1. CdMgSe2 (space group I41/amd): DFT (r2SCAN) highest zone-center phonon frequency of the computed cell 214.7 cm-1
2. WCo (space group Pmma): hybrid DFT (HSE06) (remark: without LO-TO splitting) highest optical phonon frequency at Γ 261 cm-1
3. AlGa2N3 (space group P3m1), at 20 GPa: DFT (r2SCAN) (remark: without LO-TO splitting) highest optical phonon frequency at Γ 850 cm-1
4. Ti2ZrScAs2 (space group I4mm), on the lattice of ScZrTi2Sb2: DFT (r2SCAN) calculated energy gap 0.00 eV
5. TaSi (space group I41/amd): hybrid DFT (HSE06) density of states within about 0.2 eV of the Fermi energy 0.491 states/eV per atom, average electron speed at the Fermi level 6.254 10⁵ m/s
6. thortveitite-type dicalcium diarsenate: DFT (r2SCAN) (remark: without LO-TO splitting) highest optical phonon frequency at Γ 933 cm-1
7. TaNi6Cu (space group P-6m2): DFT (PBEsol) volume per atom 11.3 A^3/atom
8. GaInAsP (space group P-4m2), -0.75% uniaxial strain along [001]: DFT (PBEsol) (remark: without LO-TO splitting) highest optical phonon frequency at Γ 339 cm-1
9. beta-plumbic oxide, -0.75% uniaxial strain along [100]: DFT (r2SCAN) volume per atom 14.1 A^3/atom; vs experiment: unstrained PbO2 (P42/mnm): volume 13.88 Å³/atom (diffraction)
10. AlGa2In2P5 (space group R3m): AM05 hole conductivity effective mass (directional harmonic mean) 0.222 m_e
11. ZrHf2S2Se4 (space group C2/m), -1% biaxial strain in the (001) plane: HSE06+D3(BJ) calculated minimum direct band gap 1.118 eV, ΔE vs. the undeformed cell 1.334 meV per atom, average in-plane stress (σxx + σyy)/2 (tensile > 0) -0.953 GPa
12. SrP (space group Immm): DFT (PBEsol) volume per atom 29.2 A^3/atom; vs experiment: SrP (P-62m): volume 28.14 Å³/atom (diffraction)
13. HgLiRbF6 (space group P312), on the lattice of KLiHgF6: DFT (PBEsol) lowest Γ-point phonon frequency excluding acoustic modes (imaginary reported as negative) -96.49 cm-1
14. NiNbTi (space group Fmmm): SevenNet-l3i5 (machine-learned potential) volume per atom 15.2 A^3/atom
15. Be6CdS7 (space group R3m): DFT (PBEsol) B0 88 GPa
16. SbLaO3 (space group R3m): hybrid DFT (HSE06) calculated energy gap 4.78 eV
17. YTeH (space group P-6m2), -1.2% uniaxial strain along [0001]: DFT (r2SCAN) volume per atom 19.5 A^3/atom
18. AlScCu2Se4 (space group I-42m), +1% biaxial strain in the (001) plane: DFT (PBEsol) (remark: doubtful) ε∞ (isotropic average) 8.782, polarization-averaged long-wavelength refractive index 2.963
19. CsScS2 (space group R-3m): PET-MAD-S 1.6 (machine-learned potential) VRH shear modulus G 28.78 GPa, E_Hill 72.33 GPa, C11 91.44 GPa, C12 27.07 GPa, C13 25.51 GPa, C33 107.9 GPa
20. rhombohedral perovskite NiLaO3: r²SCAN+rVV10 density of states within about 0.4 eV of the Fermi energy 0.115 states/eV per atom, spin polarization P close to the Fermi level 92.06 %, maximum site-projected spin moment 1.000 Bohr magnetons
21. ClF (chlorine monofluoride) (space group P21/c), at 6 GPa: DD-r²SCANH calculated minimum direct band gap 5.152 eV
22. CaPtAuIn (space group R3m), on the lattice of SrPtAuIn: AM05 density of states within about 0.2 eV of the Fermi energy 0.458 states/eV per atom, average electron speed at the Fermi level 7.398 10⁵ m/s
23. Pt4Fe (space group I4/m): EAM (force field) volume per atom 14.1 A^3/atom
24. RhGe2 (space group I4/mcm): DFT (r2SCAN) C33 266.4 GPa, C44 33.92 GPa, ν (Hill average) 0.331, speed of sound (longitudinal, polycrystalline) 5.124 km/s, vt (polycrystal) 2.576 km/s, θD from the mean sound velocity 343.7 K
25. NbCaBa2O6 (space group C2/m), -4.5% uniaxial strain along [100]: DFT (r2SCAN) unit cell dimension a 9.934 Å, lattice parameter b 6.040 Å, lattice parameter c 5.999 Å, mass density 5.551 g/cc, average nearest-neighbor distance ⟨dNN⟩ 2.158 Å, min. Nb–1NN distance 1.971 Å
26. Sr6Si2N (space group Fm-3m): DFT (PBEsol) ν (Hill average) 0.177, speed of sound (longitudinal, polycrystalline) 4.242 km/s, vt (polycrystal) 2.657 km/s, θD from the mean sound velocity 282.2 K
27. Ti2CoAl (space group F-43m): PBEsol+DMFT long-time d-shell moment in the paramagnet (maximum over sites) 1.150 Bohr magnetons, largest instantaneous d-shell magnetic moment 1.923 Bohr magnetons
28. CdMgRb2F6 (space group Fm-3m), +2.25% biaxial strain in the (001) plane, other dimensions held: DFT (r2SCAN) ΔE vs. the undeformed cell 7.535 meV per atom, average in-plane stress (σxx + σyy)/2 (tensile > 0) 3.345 GPa
29. BiInBa2O6 (space group Fm-3m): vdW-DF2 E_form -2.15 eV atom⁻¹
30. CdZnLa (space group P63/mmc): DFT-LDA B0 59 GPa
31. SnGeSe4 (space group C2), -3% uniaxial strain along [100], other dimensions held: hybrid DFT (HSE06) average nearest-neighbor distance ⟨dNN⟩ 2.390 Å, min. Ge–1NN distance 2.358 Å, maximum distance from Ge to its first-shell neighbors 2.360 Å
32. Ni3Nb2Mg (space group P4/mmm), +1.6% biaxial strain in the (001) plane: DFT (r2SCAN) calculated energy gap 0.00 eV